Computed values

V substituting for Si in 3C-SiC (F-43m) (6.25% V) was studied in TPSSh, where its calculated largest energy gap near the Fermi level equals 1.598 eV, its calculated energy gap between occupied and unoccupied states equals 0.000 eV, its total magnetic moment per cell equals 1 μ_B and its largest single-site spin moment (m_max) equals 0.953 μ_B. Measurements on undoped SiC (3C, F-43m) find a band gap of 2.2 eV (bulk).
Ba2 Ca1 O12 Pb1 Ti4 (Fmm2) was studied in r2SCAN+rVV10, where its me* equals 0.77 m₀.
The (101) surface of Nb1 Pd1 (P4/mmm) (film 13.8 angstroms in thickness) was studied in SCAN+rVV10, where its E_vac − EF equals 4.8 eV.
Within HSE06, a neutral Ba vacancy in Ba2ZnAl7 (P-4m2) (40-atom cell, from the pure elements) (remark: doubtful: it includes the strain energy of another functional's geometry) is found to have an E_f of 3.6 eV.
Within r2SCAN+rVV10, the (311) surface of L12 Pd3Cu (film 11.5 angstroms in thickness) (remark: doubtful) is found to have a near-Fermi-level density of states (DOS, window half-width ≈ 0.2 eV) of 1.028 states/eV per atom.
As_Se (site 3 of 3) in ordered GaSe0.75S0.25 (Pmc2_1) (1/12 substitution) was studied in r2SCAN+D3(BJ), where its ΔE_sub equals 1.8 eV.
Within HSE06, V_Si^× (next to 6 Ni and 3 Pt) in Ge1 Ni5 Pt3 Si3 (Pm) (24-atom simulation cell) is found to have a near-Fermi-level density of states (DOS, window half-width ≈ 0.4 eV) of 0.315 states/eV per atom.
A neutral Ti vacancy (site 2 of 2) in Ta2Ti3C5 (R-3m) (40-atom cell, from the pure elements) was studied in LDA (remark: doubtful: it includes the strain energy of another functional's geometry), where its E_f equals 8.1 eV.
Within r2SCAN+rVV10, Pb_Ni in monoclinic NiWO4 (1/4 substitution) (remark: not the ground state) is found to have a calculated largest energy gap near the Fermi level of 1.415 eV and a calculated energy gap between occupied and unoccupied states of 1.415 eV. As measured, NiWO4 (P2/c) has an optical gap of 3.0 eV (from a Tauc plot that assumes an indirect gap, at room temperature, by optical absorption, on a platelet of compacted powder).
The (100) surface of Ag1 Au1 Cl6 Fr2 (I4/mmm) (film 14.5 angstroms in thickness) was studied in HISS, where its conduction band minimum below the vacuum level equals 4.8 eV.
Within sX-LDA, Cd2 Mg1 O3 (Cmc2_1) is found to have a calculated Eg^dir of 2.112 eV.
Within PBEsol, Co6 Ni2 Sc1 Ti3 (R3m) is found to have a formation energy from the elements of -0.4 eV atom⁻¹.
Au_Pt (next to 6 Y) in Ga4 Pt13 Y6 (Im-3m) (1/26 substitution) was studied in rMS-RPBEl, where its near-Fermi-level density of states (DOS, window half-width ≈ 0.4 eV) equals 0.377 states/eV per atom.
Gd_La in Au1 In8 La2 (P4/mmm) (1/8 substitution) was studied in HSE06, where its ΔE_sub equals 0.5 eV.
Within r²SCAN, Ta2 V1 W3 (P4/mmm) is found to have a formation energy from the elements of -0.1 eV atom⁻¹.
A sheet of ZrTiSnS6 was studied in vdW-DF3-opt1, where its E_vac − E_VBM equals 6.5 eV.